DFT results

In3CuSb2Te2 in P-4m2, no. 115, uniaxial strain ∥ [100]: -3% by SCAN -> calculated band gap 0.00 eV
C54 TiGe2 in Fddd by r²SCAN -> density of states within about 0.2 eV of the Fermi level 0.334 states/eV per atom, Drude plasma energy (mean over directions) 5.004 eV, resistivity times mean free path, ρλ (mean over directions) 14.48 10⁻¹⁶ Ω m²
Pd7Sb (palladium antimonide) in Fm-3m, no. 225 by r²SCAN -> formation energy -0.24 eV per atom
HgRb2GeSe4 in I-4, no. 82 by r²SCAN -> mean electronic relative permittivity 5.521, long-wavelength refractive index (mean over directions) 2.350
Ga5P4As in I-4m2, no. 119 by mTASK -> hole mass (harmonic mean over directions) 0.223 m_e
Ba2CdWO6 (barium cadmium tungsten oxide) in I4/m, no. 87, pressurized to 2 GPa by SevenNet-l3i5 (machine-learned potential) (remark: without LO-TO splitting) -> highest zone-center phonon 783 cm⁻¹; vs experimental value: Ba2CdWO6 (Fm-3m) at ambient pressure: highest zone-centre phonon = 845 cm⁻¹ (powder, Raman)
TiRu2P2 (titanium ruthenium phosphide) in I4/mmm, no. 139 by r²SCAN -> density 7.349 g/cm³, mean distance to the nearest neighbour 2.382 Å, lattice constant a 3.930 Å, lattice constant c 9.127 Å, mean distance from the Ti site to its 16 nearest neighbours 2.997 Å
Cs4Sn3PbSb4 in P3m1, -2.4% biaxial strain in the (10-10) plane by PBEsol -> lowest optical phonon at the zone centre (negative if imaginary) 29.86 cm⁻¹
Mg5Hg3S8 (magnesium mercury sulfide) in P3m1, no. 156 by r²SCAN -> lowest optical phonon at the zone centre (negative if imaginary) 17.72 cm⁻¹
Ti-Ir compound TiIr in Cmcm, no. 63 by LDA (remark: doubtful: it includes the strain energy of another functional's geometry) -> formation energy -0.88 eV per atom
Hf-Rh-Zn compound Hf4RhZn in P4/mmm, no. 123 by optB86b-vdW -> density of states within about 0.2 eV of the Fermi level 0.616 states/eV per atom
3R β-CuCNS in R3m by PBEsol+D3(BJ) -> calculated smallest direct gap 2.474 eV; vs experimental value: CuCNS (rhombohedral beta-CuCNS, R3m): smallest direct gap = 3.84 eV (film, UV-vis absorption)
Co-Ir compound CoIr2 in P-3m1, no. 164 by PBEsol -> volume 13.0 Å³ per atom
Sc-Zr-Cu compound Sc3ZrCu2 in P4/mmm, no. 123, (001) biaxial strain, ε = +1.2% by PBEsol (remark: without LO-TO splitting) -> highest zone-center phonon 223 cm⁻¹
MnSiO3 in R-3 by PBEsol+U -> magnetic moment 0.00 μB per atom
Zr-Mo-Ru compound Zr3MoRu2 in P4/mmm, no. 123 by TM -> formation energy -0.41 eV per atom
HfSn3O8 (hafnium tin oxide) in P-4m2, no. 115, uniaxial strain ∥ [001]: -1.5% by r²SCAN -> lattice constant a 3.998 Å, lattice constant c 10.26 Å, density 6.712 g/cm³, mean distance to the nearest neighbour 2.055 Å, shortest distance from Hf to its first shell of neighbours 2.066 Å, longest distance from Hf to its first shell of neighbours 2.124 Å
B2 GaRu in Pm-3m, no. 221 by r²SCAN+rVV10 -> calculated band gap 0.00 eV
rhombohedral lanthanum orthoferrite in R-3c, no. 167 by N12 -> calculated band gap 0.00 eV
aluminum monosulfide (AlS) in P6_3/mmc, no. 194, pressurized to 6 GPa by DD-RSH-CAM -> calculated smallest direct gap 3.279 eV
HfCaGeO5 in C2/c, no. 15, +3% (001) biaxial strain, out-of-plane dimension fixed by HSE06 -> calculated smallest direct gap 5.378 eV
Ba2NiLi in R3m by LDA -> calculated band gap 0.00 eV
Ti-Mo-Zn-Al compound TiMoZnAl in Pmmm, no. 47 by r²SCAN -> density of states within about 0.2 eV of the Fermi level 0.461 states/eV per atom, mean Fermi velocity 4.499 10⁵ m/s, Drude plasma energy (mean over directions) 4.593 eV, resistivity times mean free path, ρλ (mean over directions) 12.87 10⁻¹⁶ Ω m²
K2HfCl2I4 in C2/m by PBEsol+SOC (remark: doubtful: it includes the strain energy of another functional's geometry) -> formation energy -1.56 eV per atom
ZrWCoSi2 (zirconium tungsten cobalt silicide) in I-4m2, no. 119, (110) biaxial strain, ε = +3% by SevenNet-l3i5 (machine-learned potential) (remark: without LO-TO splitting) -> highest zone-center phonon 448 cm⁻¹
Ag4SrAs2 (silver strontium arsenide) in R-3m, no. 166 by r²SCAN -> density of states within about 0.2 eV of the Fermi level 0.081 states/eV per atom
BaScCu2Si2 (barium scandium copper silicide) in P-3m1, no. 164 by MACE-MPA-0 (machine-learned potential) -> bulk modulus 64 GPa
Ti-Pt compound Ti2Pt in I4/mmm, no. 139 by GAM -> resistivity times mean free path, ρλ (in the basal plane) 9.402 10⁻¹⁶ Ω m², resistivity times mean free path, ρλ (along c) 15.58 10⁻¹⁶ Ω m²
Ba2Ga3Si (barium gallium silicide) in P6/mmm, no. 191 by PET-OMat-S (machine-learned potential) -> lowest optical phonon at the zone centre (negative if imaginary) 62.11 cm⁻¹
Ca2RuH6 (calcium ruthenium hydride) in Fm-3m, no. 225 by r²SCAN -> static dielectric constant 10.9
Cd2MgSSe2 in P3m1, no. 156 by PET-MAD-S 1.6 (machine-learned potential) -> volume 21.2 Å³ per atom
CsRbLi4F6 (cesium rubidium lithium fluoride) in Cmmm, no. 65 by r²SCAN -> static dielectric constant 9.3